When GeMg2SnSr (#107) ((1+1) SL) is calculated with PET-OMat-S (machine-learned potential), the volume is 26.2 Å^3/atom. We ran DFT-r2SCAN on MoNTa (#129) and found that its volume is 12.4 Å^3/atom. In experiments on it, the volume is 12.34 Å³/atom (diffraction). When CuNiP4U2 (#115) ((1+1) SL) is calculated with DFT-r2SCAN (remark: doubtful), the volume is 16.6 Å^3/atom. We ran PET-MAD-S 1.6 (machine-learned potential) on hexagonal B2V and found that its volume is 7.7 Å^3/atom. In the lab, B2V (P6/mmm) shows a volume of 7.82 Å³/atom (diffraction). We ran r2SCAN+rVV10 on B2 AlRh (#221) and found that its volume is 13.2 Å^3/atom. We ran r2SCAN+D3(BJ) on STa2 (#129) and found that its volume is 16.7 Å^3/atom. Experiment gives STa2 (Pbcm) a volume of 17.35 Å³/atom (diffraction). We ran DFT-HSE06 on RuV5 (#65) and found that its volume is 12.9 Å^3/atom. When CaGa8La2Mg (#115) ((1+1) SL) is calculated with MACE-MPA-0 (machine-learned potential), the volume is 21.0 Å^3/atom. When Ca2CuGe3Zn4 (#115) is calculated with DFT-r2SCAN, the volume is 18.3 Å^3/atom. When Al6BiSbTe4 (#129) ((2+2) SL) is calculated with PET-OMAD-S (machine-learned potential), the volume is 24.0 Å^3/atom. We ran r2SCAN+D4 on AlAs (#136) and found that its volume is 23.7 Å^3/atom. Experiment gives AlAs (F-43m) a volume of 22.67 Å³/atom (diffraction). When Nb3Ru (#63) is calculated with DFT-r2SCAN, the volume is 16.7 Å^3/atom. We ran DFT-r2SCAN on Co3Pt (#123) and found that its volume is 12.1 Å^3/atom. We ran DFT-PBEsol on RuTa4W (#123) and found that its volume is 16.5 Å^3/atom. We ran r2SCAN+rVV10 on ReWTe4 (P-6m2) (1 + 1 superlattice) and found that its volume is 26.0 Å^3/atom. We ran optB86b-vdW on ordered PbSe0.5S0.5 (#166) ((1+1) SL) and found that its volume is 27.7 Å^3/atom.